Calculated properties

Q: What does DFT-r2SCAN give for Al7Sr2Ge (P4mm)?
A: The crystallographic density D_x is 3.30 g/cm3, the energy relative to competing phases is 34 meV atom⁻¹, the cohesive energy (E_coh) is 3.55 eV/atom and the Fermi-level density of states is 0.31 per eV per atom.

Task: estimate the DFT-HSE06 result for Ba2GeP2 (P2_1/c).
Answer: calculated minimum direct band gap 1.18 eV

Q: What does DFT-HSE06 give for Al3BC3 (P6_3/mmc)?
A: The calculated minimum direct band gap is 3.23 eV, the crystallographic density D_x is 2.67 g/cm3 and the energy relative to competing phases is 6 meV atom⁻¹.
In the lab, Al3BC3 (phase not stated) shows a density of 2.58 g/cm³ (ceramic).

Q: What does DFT-r2SCAN give for the (101) surface of In4PbBi3 (I4/mcm)?
A: The surface formation energy is 0.3 J/m2.

Task: estimate the r²SCAN+rVV10 result for BaPtBi (P-6m2).
Answer: modulus of rigidity 20 GPa and elastic modulus (E) 54 GPa

Q: What does DFT-r2SCAN give for ZrSi2O6 (C2/c)?
A: The modulus of rigidity is 57 GPa and the elastic modulus (E) is 144 GPa.

Task: estimate the DFT-r2SCAN result for Cs2Te2 (021) (Pbam).
Answer: surface formation energy 0.2 J/m2

Task: estimate the DFT-r2SCAN result for ordered ScIn0.5Al0.5 (110) (P4/mmm).
Answer: electron work function 3.8 eV

Task: estimate the r²SCAN+rVV10 result for ZrLiS2 (R-3m).
Answer: net magnetic moment μ 0.0 μ_B/atom

Q: What does HSE06, with r²SCAN's spin-orbit correction give for ZnAg2GeTe4 (I-4)?
A: The calculated photodiode E_g is 0.74 eV.

Task: estimate the AMSET without the carriers' screening of phonons (r²SCAN's bands fitted to HSE06's, with spin-orbit coupling) result for GaCdCuS3 (Cm).
Answer: relative contribution of polar optical phonons to electron scattering in the pure crystal at 900 K 94 %, thermoelectric power factor (PF) anisotropy ratio, best/worst axis, with electron doping optimised for the best axis (AMSET, T = 900 K) 1.6, maximum n-type power factor along the best axis at 900 K (AMSET) 7.2 μW/(cm K²), AMSET n-type conductivity at 900 K for n = 10¹⁹ cm⁻³ 91 S/cm and electron mobility at n = 10¹⁹ cm⁻³ and 900 K (AMSET) 57 cm²/(V s)

Task: estimate the DFT-r2SCAN result for chalcopyrite SnBeP2.
Answer: crystallographic density D_x 3.96 g/cm3, energy relative to competing phases 5 meV atom⁻¹ and cohesive energy (E_coh) 3.75 eV/atom

Q: What does r²SCAN+rVV10 give for Nb2O14S3 (Pna2_1)?
A: The average volume per atom is 13 Å³/atom.
Experiment gives Nb2O14S3 (Pna21) a volume of 13.31 Å³/atom (153 K, diffraction).

Q: What does r²SCANh give for R-Nb2O5?
A: The static dielectric constant κ is 20.
Measurements on Nb2O5 (amorphous) find a static permittivity of 41.4 (ac value).

Q: What does DFT-r2SCAN give for Ni2Sc3Si3 (Cmcm)?
A: The r2SCAN electron-phonon resistivity at room temperature in the lowest-resistivity direction, including any SOC correction is 33.77 μΩ·cm.

Q: What does DFT-r2SCAN give for Ti2ZrScAs2 (I4mm)?
A: The net magnetic moment μ is 0.0 μ_B/atom.